crystal	symmetry	system	expt.	theory	remark	formation energy from the elements [eV/atom]
tetragonal InTe	I4/mcm	-	formation enthalpy = -71.2 kJ/mol (298.15 K, direct synthesis in a calorimetric bomb)	rSCAN	-	-0.37
Cu2GeTe3	Imm2	-	Cu2GeTe3 (phase not stated): formation enthalpy = -92 kJ/mol (298 K, EMF)	GAM	doubtful: it includes the strain energy of another functional's geometry	0.02
ZnSnTe2	P63mc	two-dimensional crystal, 1L	-	r2SCAN meta-GGA	doubtful: it includes the strain energy of another functional's geometry	-0.28
Sn5AuP4	I4/mmm	-	-	HSE06 hybrid DFT	doubtful: it includes the strain energy of another functional's geometry	0.03
VWS4	Pmma	-	-	r2SCAN meta-GGA	doubtful: it includes the strain energy of another functional's geometry	-0.93
TiHf2S4Se2	C2/m	-	-	rev-vdW-DF2	-	-1.52
L12 Pd3Pu	Pm-3m	-	-	r2SCAN meta-GGA	-	0.00
In2GeSTe2	I4mm	-	-	r2SCAN+SOC	doubtful: it includes the strain energy of another functional's geometry	-0.27
LaMg4Ca3	P4/mmm	-	-	MACE-MPA-0 (machine-learned potential)	-	-0.09
W6Ta	R-3	-	-	r2SCAN+D3(BJ)	doubtful: it includes the strain energy of another functional's geometry	-0.05
In2SbAsS6Se2	P1	-	-	vdW-DF-cx	doubtful: it includes the strain energy of another functional's geometry	-0.23
CoNbSi	P4/nmm	-	-	HSE06 hybrid DFT	doubtful: it includes the strain energy of another functional's geometry	-0.59
Hf2Rh	Fd-3m	-	formation enthalpy = -201 kJ/mol (give or take 0.016)	rVV10	doubtful: it includes the strain energy of another functional's geometry	-0.57
ScSbSe2Te	Cm	-	-	r2SCAN+rVV10	-	-0.99
MgCaTeSO8	P3m1	-	-	DFT (PBEsol)	-	-1.82
Ag4TeSe3S2	Cm	-	-	BEEF-vdW	doubtful: it includes the strain energy of another functional's geometry	0.00
NbTa3S8	R-3m	-	-	r2SCAN+D3(BJ)	-	-1.26
Sc2YN3	P21/m	-	-	HSE06 hybrid DFT	-	-1.96
ScZr4Co5	P4/mmm	-	-	r2SCAN meta-GGA	-	-0.35
TiZr3N4	I4/mmm	-	-	MACE-MPA-0 (machine-learned potential)	-	-1.70
Hg6CdZn3S2Te8	Cm	-	-	r2SCAN meta-GGA	-	-0.34
GaK	Pnma	-	-	HSE06 hybrid DFT	doubtful: it includes the strain energy of another functional's geometry	-0.04
YCa3	P4/nmm	-	-	SevenNet-l3i5 (machine-learned potential)	-	0.03
Ni5PdPt2	R3m	-	-	MACE-MPA-0 (machine-learned potential)	-	0.02
CrTiP	P-62m	-	-	DFT (PBEsol)	-	-1.06
V3CrRh20	Fmm2	-	-	GAM	doubtful: it includes the strain energy of another functional's geometry	-0.14
Mn3VTe8	R-3m	-	-	vdW-DF-C09	doubtful: it includes the strain energy of another functional's geometry	-0.14
Ga2NiLu	Cmcm	-	-	HSE06 hybrid DFT	-	-0.70
Hf3Cr3AsP2	P-62m	-	-	MACE-MPA-0 (machine-learned potential)	-	-0.74
La6InPbGe	P-6	-	-	HSE06 hybrid DFT	-	-0.59
SnIn2GeTe4	P2/m	-	-	DFT-LDA	-	-0.22
PdHfSi	P21/m	-	-	r2SCAN+D3(BJ)	doubtful: it includes the strain energy of another functional's geometry	-1.01